DFT results

We ran PET-OMAD-S (machine-learned potential) on Hg2SnRb2Te4 (space group C2/m) (remark: without LO-TO splitting) and found that its maximum zone-center phonon frequency (no LO-TO splitting) is 141 cm^-1.
We ran PET-MAD-S 1.6 (machine-learned potential) on skutterudite iridium triantimonide (-1.6% biaxial strain in the (111) plane) and found that its V/N is 25 A^3/atom. In the lab, unstrained IrSb3 (Im-3) shows a volume of 24.73 Å³/atom (diffraction).